Q: What does r2SCAN give for the (210) Tl2Ru2O7 pyrochlore surface?
A: The surface formation energy is 1.08 J m-2.

Q: What does r2SCAN give for Si2BAs in #122?
A: The theoretical direct gap Eg^dir is 0.27 eV.

Q: What does r2SCAN give for Fe14GaSi in #123?
A: The magnetic moment per atom is 2.31 Bohr magnetons per atom.

Measurements on CoSi2 (Fm-3m) find a formation enthalpy of -24.6 kcal/mol, or -0.356 eV/atom (298 K).
Q: What does PBEsol give for CaF2-type CoSi2?
A: The formation energy is -0.58 eV/atom.

Task: estimate the LDA result for Zr3Ta3N in #227.
Answer: formation energy -0.58 eV/atom

Task: estimate the r2SCAN+rVV10, against HSE06's band edges result for Sn incorporated on the Te sublattice in Cd2ZnTe3 in #9.
Answer: donor ionisation energy (EC − ED) 1.61 eV

Experiment gives Y3Al5O12 (Ia-3d) a formation enthalpy of -7177 kJ/mol (298 K, calorimetry).
Q: What does PBEsol give for YAG (Y3Al5O12) in Ia-3d?
A: The formation energy is -3.35 eV/atom.

Task: estimate the r2SCAN+rVV10 result for CaTi3N4 in #221.
Answer: bulk modulus 244 GPa

Task: estimate the HSE06 result for Mg2SnF6 in #15.
Answer: theoretical energy gap 4.52 eV

Task: estimate the r2SCAN+rVV10 result for the (001) K3Ca2Cl7 surface in #139.
Answer: IP 7.10 eV

Task: estimate the r2SCAN result for wurtzite MgSe in P63mc.
Answer: volume 26.2 Å³ per atom

Q: What does r2SCAN give for LiPdCu in #156?
A: The formation energy is -0.24 eV/atom.

Task: estimate the r2SCAN result for RuTaO4 in #109 (bands: r2scan).
Answer: frontier d-band width W 2.06 eV, dominant hopping parameter t for the frontier d bands 0.299 eV and variation in orbital energy among the frontier d orbitals 0.74 eV

Task: estimate the r2SCAN result for a neutral vacant O site in Ba4Ir2O9 in #164 (O-rich).
Answer: defect formation energy 2.29 eV

Q: What does r2SCAN+rVV10 give for Li3CuO3 in P42/mnm?
A: The magnetic moment per atom is 0.00 Bohr magnetons per atom.

Task: estimate the r2SCAN result for Ni7GeAs2 in #139.
Answer: shear modulus 70 GPa and modulus of elasticity 186 GPa

Task: estimate the the study of a defect (r2SCAN, against HSE06's band edges) result for Zn in an interstitial position in LaY3O6 in #206.
Answer: mid-gap defect formation energy in the most favourable chemical-potential limit 1.07 eV and interstitial formation energy at mid-gap (elemental reference) 1.07 eV

Q: What does DD-r2SCANH with spin-orbit coupling give for Ca2Ga2GeO7 in #4?
A: The theoretical energy gap is 6.68 eV.

Task: estimate the PBEsol result for Ca8Ge7AsO24 in #2.
Answer: volume 10.5 Å³ per atom

Q: What does r2SCAN give for PrAgAl in #62?
A: The bulk modulus is 65 GPa.

Task: estimate the derived from HSE06, and from the study of self-trapping (r2SCAN, with the carrier's self-interaction removed), with any spin-orbit correction result for dolomite-type SrSn(BO3)2 in #148.
Answer: theoretical bandgap with any SOC correction, minus the depth of the electron polaron level 3.42 eV

Q: What does r2SCAN give for the (131) Ni2HfGe surface in #63 (no spin)?
A: The surface formation energy is 1.93 J m-2.

Task: estimate the r2SCAN+rVV10 result for Sr2(CN2)F2 in #64.
Answer: shear modulus 34 GPa and modulus of elasticity 90 GPa

Q: What does r2SCAN+rVV10 give for Tb2Se3 in Pnma?
A: The ρ is 7.53 g/cc and the energy above the convex hull of competing phases is -68 meV per atom.